Computed values

At the LAK level, ordered W0.5Mo0.5N (Pmm2, no. 25) shows a density of states within about 0.2 eV of the Fermi level of 0.514 states/eV per atom and a mean Fermi velocity of 5.539 10⁵ m/s. At the r²SCAN level, tetragonal dimolybdenum boride (biaxial ε_∥ = +1%, (001) plane) shows a strain normal to the (001) plane of -0.827 %. At the r²SCAN level, ordered PtS1.5Se0.5 (P3m1, no. 156) shows a calculated smallest direct gap of 1.049 eV. At the HSE06@PBE level, ordered Mg0.5Zn0.5Se (P3m1, no. 156) shows a calculated smallest direct gap of 2.553 eV. According to PBEsol, O6 Pb2 Sc1 Ta1 (Pmm2, no. 25) (remark: doubtful) has a hole mass (harmonic mean over directions) of 0.520 m_e. According to WC, Al1 In5 N6 (P31m, no. 157) (remark: doubtful: the gap is so narrow that the bands may be inverted) has a mean electron effective mass of 0.05 electron masses. According to MACE-MPA-0 (machine-learned potential), Fe7 W1 (Im-3m, no. 229) (applied [110]–[001] shear of +1.5%) has an energy relative to the unstrained cell of 1.044 meV/atom and a shear stress of 1.841 GPa. According to LAK, Al1 As1 Bi1 P1 (P3m1, no. 156) has a calculated smallest direct gap of 0.927 eV. At the PET-OMat-S (machine-learned potential) level, ZrPt2NiSi4 (Pm) (+1.2% uniaxial strain along [001]) shows a volume of 15.6 Å³ per atom. At the LDA level, B1 indium nitride shows a volume of 12.3 Å³ per atom. Experimentally, InN (P63mc) has a volume of 15.39 Å³/atom (diffraction). At the PET-MAD-S 1.6 (machine-learned potential) level, a sheet of WMoTe4 (-1.2% biaxial strain in its plane) shows an energy relative to the unstrained cell of 3.049 meV/atom and a mean in-plane stress, positive in tension of -1.105 N/m. According to PBE+U, Mn5B3O9F (Cm) has a lattice constant a of 7.839 Å, a lattice constant b of 15.85 Å, a lattice constant c of 3.290 Å and a β of the conventional cell of 99.60 °. According to PBEsol, wurtzite aluminum antimonide (applied [11-20]–[0001] shear of +3%) has a calculated smallest direct gap of 0.846 eV. As measured, unstrained AlSb (F-43m) has a smallest direct gap of 2.32 eV. According to PBEsol, rhombohedral barium titanate (remark: without LO-TO splitting) has a highest zone-center phonon frequency of 517 cm⁻¹. In the lab, it shows a highest zone-centre phonon of 522 cm⁻¹ (single crystal, Raman scattering). At the SevenNet-0 (machine-learned potential) level, Ge3 O9 Sn2 Zr1 (P-3m1, no. 164) shows a formation energy of -1.43 eV per atom. According to PBE, Cd1 Sb4 Sn2 Zn1 (Ama2, no. 40) has a volume of 34.5 Å³ per atom.